Computed values

Calculations on an In-on-Ag substitution (next to 7 Ag and 6 Cu) in Ag5Cu3 [Pmm2] (substituted fraction x = 1/20) with DFT-r2SCAN yield a D(E) averaged from about 0.4 eV below to about 0.4 eV above EF of 0.280 states/eV per atom. With DFT-HSE06, we obtain for a Sc-on-Hf substitution in Hf2MnPd9 [P4/mmm] (substituted fraction x = 1/4) (remark: doubtful: it includes the strain energy of another functional's geometry) a ΔE_sub of 0.19 eV. Calculations on the (0 1 0) facet of InAl3As3Sb [Cm] (6.3 Å slab) with DFT-HSE06 yield a CBM depth below vacuum of 4.71 eV. With DFT (LDA), we obtain for an I-on-S substitution (site 2 of 3) in Re2S3Te [P-1] (substituted fraction x = 1/18) a M_tot per cell of 1 Bohr magnetons and a highest spin moment of any atom of 0.416 Bohr magnetons. Calculations on a (010)-oriented slab of MgNi5 (ca. 11 Å thick, outermost nickel exchanged for platinum) with DFT-PBEsol yield a D(E) averaged from about 0.2 eV below to about 0.2 eV above EF of 1.115 states/eV per atom, a spin polarisation of the electronic states near the Fermi level of -49.49 % and a highest spin moment of any atom of 0.515 Bohr magnetons. Calculations on a neutral Nb interstitial in K3HfNb2O9 [P-3m1] (30-site supercell, all Δμ = 0 relative to the elemental phases) with DFT-r2SCAN yield an E_f of -0.88 eV. Calculations on a Re-on-Al substitution (4-fold site) in rhombohedral aluminum carbide (substituted fraction x = 1/28) with DFT-HSE06 (remark: doubtful) yield a calculated widest gap in the density of states around EF of 1.169 eV. In the lab, undoped Al4C3 (R-3m) shows a band gap of 2.3 eV (single crystal, optical absorption). With SCAN+rVV10, we obtain for HfZr2Ag [P4/mmm] a D(E) averaged from about 0.2 eV below to about 0.2 eV above EF of 0.747 states/eV per atom.